First-principles data

1. ZnCd₂MgSe₄ (R3m), at the lattice parameters of MgCd₂ZnS₄: HSE calculated band gap 2.3 eV
2. Hg₆S₂Se₃Te (P3m1): Stillinger-Weber (force field) volume 28 Å³/atom
3. NiCoFe₂ (P4/mmm), (001)-plane biaxial strain: -1%: GGA-PBE volume 11 Å³/atom
4. MnCu₂SiTe₄ (I-42m), P = 4 GPa: GGA-PBEsol volume 25 Å³/atom
5. titania(B) (C2/m): GGA-PBE mean electron effective mass 2.04 m_e; vs measured: TiO2 (anatase, I41/amd): electron mass 1 m_e (smallest effective mass, slightly oxygen-deficient)
6. Mn3IrP (P-4m2): GGA-PBE formation energy 0.2 eV/atom
7. Bi₃CoHf₅ (P6₃/mcm): GGA-PBE largest spin moment on one atom 0.000 μB
8. WC-type MoN (P-6m2): MACE-MPA-0 (machine-learned potential) volume 10 Å³/atom; vs measured: MoN (P63mc): volume 10.01 Å³/atom (diffraction)